Benchmark for Mg3Au (P-3c1)

Lattice constant a
- calculated, GGA-PBE: 8.109 Å
- experiment: 8.072 Å (diffraction)
- experiment: 8.04 Å (diffraction)

Lattice constant c
- calculated, GGA-PBE: 8.573 Å
- experiment: 8.46 Å (diffraction)

Volume
- calculated, GGA-PBE: 20.34 Å³/atom
- calculated, PET-OMat-S (machine-learned potential): 20.34 Å³/atom
- calculated, r²SCAN: 19.89 Å³/atom
- calculated, EAM (force field): 22.06 Å³/atom
- experiment: 19.73 Å³/atom (diffraction)
- experiment: 19.96 Å³/atom (diffraction)